- Sc₃Pt₂ intermetallic [P-3m1]: r2SCAN (remark: without LO-TO splitting) highest zone-center phonon 250 cm-1
- Al₂AgTe₃I [Cm]: MACE-MPA-0 (machine-learned potential) (remark: without LO-TO splitting) highest zone-center phonon 317 cm-1
- BaNi₃Ga₂ intermetallic [P6/mmm]: HSE06 (remark: without LO-TO splitting) highest zone-center phonon 254 cm-1
- A15 iron, +1.2% biaxial strain in the (001) plane: r2SCAN (remark: without LO-TO splitting) highest zone-center phonon 388 cm-1
- In₃GaAlSb₅ (indium gallium aluminum antimonide) [R3m]: r2SCAN (remark: without LO-TO splitting) highest zone-center phonon 314 cm-1
- NaCsTe (sodium cesium telluride) [F-43m]: SevenNet-0 (machine-learned potential) (remark: without LO-TO splitting) highest zone-center phonon 78 cm-1
- lutetium hafnate pyrochlore: MACE-MPA-0 (machine-learned potential) (remark: without LO-TO splitting) highest zone-center phonon 800 cm-1
- La2PtSn3 [Imm2]: PET-OMAD-S (machine-learned potential) (remark: without LO-TO splitting) highest zone-center phonon 223 cm-1
- D019 SnFe₃, +2.4% biaxial strain in the (0001) plane: r2SCAN (remark: without LO-TO splitting) highest zone-center phonon 266 cm-1
- NbAs [I41md], +2% biaxial strain in the (110) plane, other dimensions held: r2SCAN (remark: without LO-TO splitting) highest zone-center phonon 254 cm-1 [lab value: unstrained NbAs (body-centred tetragonal, non-centrosymmetric (C4v), I41md): highest zone-centre phonon 275 cm⁻¹ (single crystal, 300 K, Raman spectroscopy)]
- SnAg₂BaS₂Se₂ [C2]: HSE06 (remark: without LO-TO splitting) highest zone-center phonon 346 cm-1
- SrCaNi₂Zn intermetallic [Imm2], on the lattice of SrCaPd2Zn: HSE06 (remark: without LO-TO splitting) highest zone-center phonon 195 cm-1
- B2 iron monosilicide, +2% biaxial strain in the (001) plane: PBEsol (remark: without LO-TO splitting) highest zone-center phonon 303 cm-1 [lab value: unstrained FeSi (cubic B20, P213): highest zone-centre phonon 436 cm⁻¹ (Raman scattering)]
- TiP₂O₆F₂ [P-3m1], -0.75% biaxial strain in the (0001) plane: r²SCAN+D3(BJ) (remark: without LO-TO splitting) highest zone-center phonon 1188 cm-1
- ruthenium monosilicide [Pnma]: SevenNet-l3i5 (machine-learned potential) (remark: without LO-TO splitting) highest zone-center phonon 407 cm-1
- Lu₂AlGaN₄ (lutetium aluminum gallium nitride) [C2/m], on the lattice of Sc2AlGaN4: PBEsol (remark: without LO-TO splitting) highest zone-center phonon 705 cm-1